Computed values

r2SCAN run on rhombohedral Ru5Ni (space group R32, rhombohedral) finished: length of lattice vector a = 4.615 Å, lattice constant c = 12.73 Å
r2SCAN+rVV10 run on ε-InSe (space group P-6m2), Rh substituting for Se (site 1 of 2), 1 in 16 finished: length of lattice vector a = 4.045 Å, lattice constant c = 15.87 Å, doped-site bond distance d_avg, averaged over the 3 nearest neighbours = 2.608 Å, relative change in mean atomic volume = -4.503 %
r2SCAN run on InAlP2 (space group I-42d) finished: length of lattice vector a = 5.688 Å, lattice constant c = 11.30 Å
r2SCAN run on MAX-phase Mo2GaC, molybdenum-site silver (Ag_{Mo}), 6.25% Ag finished: length of lattice vector a = 3.054 Å, lattice constant c = 13.23 Å, doped-site bond distance d_avg, averaged over the 3 nearest neighbours = 2.466 Å, relative change in mean atomic volume = 0.923 %
r2SCAN run on Fe3Al (space group Fm-3m), Pt substituting for Fe (next to 4 Al and 4 Fe), 4.17% Pt finished: length of lattice vector a = 5.806 Å, doped-site bond distance d_avg, averaged over the 8 nearest neighbours = 2.560 Å, relative change in mean atomic volume = 1.226 %
r2SCAN run on tetragonal potassium manganese trifluoride (space group I4/mcm, tetragonal), manganese-site gold (Au_{Mn}), 1 in 8 finished: length of lattice vector a = 5.900 Å, lattice constant c = 8.465 Å, doped-site bond distance d_avg, averaged over the 6 nearest neighbours = 2.335 Å, relative change in mean atomic volume = 1.760 %
HSE06 run on ilmenite-type magnesium metagermanate finished: length of lattice vector a = 4.936 Å, lattice constant c = 13.74 Å [experiment: a = 4.932, c = 13.723 Å (ilmenite, 40 K, X-ray powder diffraction)]
r2SCAN run on TaNb3N4 (space group Pmm2), V substituting for Nb (site 2 of 3), 8.33% V finished: length of lattice vector a = 2.958 Å, lattice parameter b = 5.570 Å, lattice constant c = 5.117 Å, doped-site bond distance d_avg, averaged over the 6 nearest neighbours = 2.180 Å, relative change in mean atomic volume = -1.109 %
r2SCAN run on monoclinic In3Ga2P4As (space group Cm, monoclinic) finished: length of lattice vector a = 13.46 Å, lattice parameter b = 4.065 Å, lattice constant c = 10.00 Å
r2SCAN run on KCr3S5 (space group C2/m), Cd substituting for Cr (site 1 of 4), 1 in 12 (remark: not the ground state) finished: length of lattice vector a = 19.79 Å, lattice parameter b = 3.530 Å, lattice constant c = 12.42 Å, doped-site bond distance d_avg, averaged over the 6 nearest neighbours = 2.637 Å, relative change in mean atomic volume = 2.630 %
r2SCAN run on YScRhNi (space group F-43m), Nb substituting for Sc, 1 in 8 finished: length of lattice vector a = 6.591 Å, doped-site bond distance d_avg, averaged over the 8 nearest neighbours = 2.703 Å, relative change in mean atomic volume = -0.097 %
r2SCAN run on monoclinic AgTl3Te2 (space group P2_1/c, monoclinic), thallium-site mercury (Hg_{Tl}) (12-fold site), 1 in 12 finished: length of lattice vector a = 11.09 Å, lattice parameter b = 7.577 Å, lattice constant c = 10.05 Å, doped-site bond distance d_avg, averaged over the 12 nearest neighbours = 3.623 Å, relative change in mean atomic volume = -0.993 %
PBEsol run on tetragonal MoMnCo2 (space group P4/mmm, tetragonal) finished: length of lattice vector a = 3.554 Å, lattice constant c = 3.591 Å
r2SCAN run on hexagonal MgYAu2 (space group P6_3/mmc, hexagonal), magnesium-site manganese (Mn_{Mg}), 1 in 8 finished: length of lattice vector a = 4.629 Å, lattice constant c = 9.041 Å, doped-site bond distance d_avg, averaged over the 6 nearest neighbours = 2.765 Å, relative change in mean atomic volume = -0.301 %
HSE06+D3 run on trigonal HfZr2S6 (space group P-31m, trigonal) finished: length of lattice vector a = 6.315 Å, lattice constant c = 6.012 Å, theoretical density = 4.424 g/cm³, mean nearest-neighbour distance = 2.538 Å, mean layer spacing = 6.012 Å
r2SCAN run on LiScTi2O6 (space group R3) finished: length of lattice vector a = 5.137 Å, lattice constant c = 13.68 Å
r2SCAN run on In7GaS8 (space group Pm) (remark: doubtful) finished: length of lattice vector a = 4.752 Å
r2SCAN run on tetragonal Pt5SnP (space group P4/mmm, tetragonal), platinum-site palladium (Pd_{Pt}) (11-fold site), 1 in 20 finished: length of lattice vector a = 3.956 Å, lattice constant c = 7.100 Å, doped-site bond distance d_avg, averaged over the 2 nearest neighbours = 2.466 Å, relative change in mean atomic volume = -0.077 %
r2SCAN run on cubic ScCu5 (space group F-43m, cubic), scandium-site lutetium (Lu_{Sc}), 1 in 4 finished: length of lattice vector a = 6.837 Å, doped-site bond distance d_avg, averaged over the 16 nearest neighbours = 2.892 Å, relative change in mean atomic volume = 1.012 %
HSE06 run on BeZnSe2 (space group Pna21) finished: length of lattice vector a = 6.594 Å, lattice parameter b = 7.667 Å, lattice constant c = 6.289 Å
HSE06 run on AsP5, free-standing 2D crystal finished: length of lattice vector a = 3.324 Å, lattice parameter b = 14.24 Å, vertical height h between the lowest and highest atoms = 2.970 Å
r2SCAN run on Sc8GeAs5 (space group I-4) finished: length of lattice vector a = 8.177 Å, lattice constant c = 8.160 Å
r2SCAN run on PdNi3N (space group C2/m) finished: length of lattice vector a = 5.338 Å, lattice parameter b = 10.83 Å, lattice constant c = 3.699 Å
r2SCAN run on rhombohedral Ca5Y3S8 (space group R-3m, rhombohedral), calcium-site hafnium (Hf_{Ca}) (site 1 of 3), 1 in 10 finished: length of lattice vector a = 7.841 Å, lattice constant c = 19.50 Å, doped-site bond distance d_avg, averaged over the 6 nearest neighbours = 2.670 Å, relative change in mean atomic volume = -2.055 %
r2SCAN run on Mg3Pd2Ag3 (space group P-62m) finished: length of lattice vector a = 7.280 Å, lattice constant c = 2.991 Å
PBEsol run on rhombohedral MnFeIrAl (space group R3m, rhombohedral), iron-site cobalt (Co_{Fe}), 1 in 8 (remark: doubtful) finished: length of lattice vector a = 4.116 Å, lattice constant c = 10.11 Å, doped-site bond distance d_avg, averaged over the 8 nearest neighbours = 2.526 Å, relative change in mean atomic volume = 0.176 %
r2SCAN run on rhombohedral InAlPAs (space group R3m, rhombohedral) finished: length of lattice vector a = 4.091 Å, lattice constant c = 40.18 Å
r2SCAN run on rhombohedral Mg5Ni3O8 (space group R-3m, rhombohedral) finished: length of lattice vector a = 5.929 Å, lattice constant c = 14.43 Å
r2SCAN run on stannite-type Cu2HgGeS4 finished: length of lattice vector a = 5.509 Å, lattice constant c = 10.49 Å [experiment: a = 5.48, c = 10.532 Å (powder X-ray diffraction)]
r2SCAN run on Pd3Ag (space group Pm-3m) finished: length of lattice vector a = 3.952 Å, theoretical density = 11.49 g/cm³, mean nearest-neighbour distance = 2.794 Å, minimum atomic pair distance r_min = 2.794 Å
PBEsol run on KNaNb2S6 (space group Cm) finished: length of lattice vector a = 8.763 Å, lattice parameter b = 8.772 Å, lattice constant c = 5.735 Å, theoretical density = 3.317 g/cm³, mean nearest-neighbour distance = 2.466 Å, conventional unit-cell parameter β = 90.30 deg
r2SCAN+D3(BJ) run on trigonal Hf2Zr2SSe7 (space group P3m1, trigonal) finished: length of lattice vector a = 3.755 Å, lattice constant c = 24.59 Å